DFT results

Task: estimate the HSEsol result for ordered Sr0.5Ca0.5RuSi0.5Ge0.5 [P4mm].
Answer: volume per atom 21.1 Å³/atom

Task: estimate the hybrid DFT (HSE06) result for AlZnPdRh [P4mm].
Answer: compression modulus 176 GPa

Task: estimate the PET-OMat-S (machine-learned potential) result for Ir7Ag [P4/mmm] (ε_biax = -0.5% in the (110) plane) (remark: without LO-TO splitting).
Answer: highest Γ-point phonon frequency 199 1/cm

Task: estimate the DFT (r2SCAN) result for CdGaBiTe [R3m].
Answer: volume per atom 33.6 Å³/atom

Q: What does hybrid DFT (HSE06) give for Cu5Ni [P2/m]?
A: The density of states within about 0.2 eV of the Fermi energy is 0.266 states/eV per atom.

Task: estimate the DFT (PBEsol) result for ZnIrBa2O6 [Fm-3m] (remark: not the ground state; without LO-TO splitting).
Answer: highest Γ-point phonon frequency 729 1/cm

Q: What does PET-OMAD-S+D3(BJ) (machine-learned potential) give for AlSe [R-3m] (in the unit cell of AlTe)?
A: The wavenumber of the lowest-lying optical phonon at the Brillouin zone centre (negative if imaginary) is 57.58 1/cm.

Task: estimate the PET-OMat-S (machine-learned potential) result for wurtzite ZnSe [P63mc] (ε_biax = -1% in the (11-20) plane).
Answer: volume per atom 23.4 Å³/atom
When unstrained ZnSe (P63mc) is measured, the volume is 22.39 Å³/atom (diffraction).

Q: What does HISS+SOC give for PbGe3O8 [R-3] (remark: doubtful)?
A: The hole effective mass mh* harmonically averaged over directions is 1.566 m0.

Task: estimate the hybrid DFT (HSE06) result for ordered SnS0.25Se0.75 [Pmmm] (remark: without LO-TO splitting).
Answer: highest Γ-point phonon frequency 176 1/cm

Q: What does PBEsol+D3 give for Rb2Se [Fdd2]?
A: The volume per atom is 39.0 Å³/atom.
Experimentally, Rb2Se (Fm-3m) has a volume of 42.97 Å³/atom (diffraction).

Q: What does DFT (PBEsol) give for Ag2IrHf [P4/mmm] (remark: without LO-TO splitting)?
A: The highest Γ-point phonon frequency is 202 1/cm.

Task: estimate the rVV10 result for Ga2FeS4 [P-3m1] (remark: without LO-TO splitting).
Answer: highest Γ-point phonon frequency 416 1/cm

Q: What does hybrid DFT (HSE06) give for HgNa2SiS3Se [Cm] (remark: without LO-TO splitting)?
A: The highest Γ-point phonon frequency is 547 1/cm.

Q: What does DFT (PBEsol) give for ordered Ga0.75Al0.25P [R3m] (uniaxially strained by -2.4% along [0001])?
A: The strain energy per atom is 5.995 meV per atom and the uniaxial stress (tension positive) is -3.799 GPa.

Q: What does optB88-vdW give for AgCu3Rh [Cm]?
A: The volume per atom is 13.6 Å³/atom.

Task: estimate the PET-OMAD-S (machine-learned potential) result for Al3PtMg3Ge2 [P-62m] (remark: without LO-TO splitting).
Answer: highest Γ-point phonon frequency 344 1/cm

Q: What does PET-MAD-S 1.6+D3(BJ) (machine-learned potential) give for KRbCsSb [F-43m]?
A: The shear modulus (VRH average) is 9.05 GPa, the Young's modulus (Voigt–Reuss–Hill average) is 22.50 GPa, the elastic constant C11 is 20.94 GPa, the elastic constant C12 is 11.39 GPa, the elastic constant C44 is 13.88 GPa and the ν (Hill average) is 0.243.

Task: estimate the OFR2 result for Au2Mn [I4/mmm] (remark: doubtful).
Answer: mean carrier speed at the Fermi energy 8.526 10⁵ m/s

Task: estimate the DFT (PBEsol) result for ordered TlAuSe1.5S0.5 [Amm2].
Answer: volume per atom 25.5 Å³/atom

Q: What does r2SCAN-L give for ZrHf2CN2 [I4/mmm]?
A: The formation energy is -1.65 eV/atom.

Q: What does DFT (r2SCAN) give for Al3GaPNAs2 [Cm]?
A: The mean separation ⟨d⟩ between nitrogen and its 4 closest neighbors is 2.028 Å and the mean separation ⟨d⟩ between phosphorus and its 4 closest neighbors is 2.364 Å.

Q: What does HISS+SOC give for Ga4PAsSb2 [Pmm2]?
A: The calculated minimum direct energy gap is 0.874 eV.

Task: estimate the DFT (r2SCAN) result for GaAl2PAs2 [P3m1].
Answer: volume per atom 22.0 Å³/atom